Computed values

| Compound | Space group | Method | Computed bandgap energy [eV] | measured |
|---|---|---|---|---|
| Br8Cs2Sr3 | C2/m | HSE06 | 5.68 | - |
| KSbTl2 | Cmcm | r²SCAN+rVV10 | 0.00 | - |
| Cd2Cs3F9Li | P-3m1 | HSE06 | 0.00 | - |
| C16H12Br2CuN2O2 | P-1 | HSE06 | 2.78 | - |
| V4SiTe8 | F-43m | HSE06 | 0.00 | - |
| Br8Li2PuU | P2/m | HSE06 | 1.64 | - |
| Cr3CuO16P4 | Pm | HSE06 | 0.59 | - |
| Ba2O4Pa | Pbam | r²SCAN | 0.00 | - |
| Nb4VO12 | P1 | HSE06 | 3.06 | - |
| PbAtF | P4/nmm | HSE06 | 2.24 | - |
| Bi2Sc3 | P4/m | r²SCAN+rVV10 | 0.00 | - |
| CeLi2NaSb2 | P-3m1 | HSE06 | 0.65 | - |
| AlO6PdSr2 | I4/m | HSE06 | 0.00 | - |
| γ-lithium metaborate | - | HSE06 | 9.21 | LiBO2 (P21/c): optical gap 7.56 eV (vacuum-UV transmission cutoff) |
| NaO4RbZn3 | Cm | HSE06 | 2.93 | - |
| CuGaICl3 | P1 | HSE06 | 3.64 | - |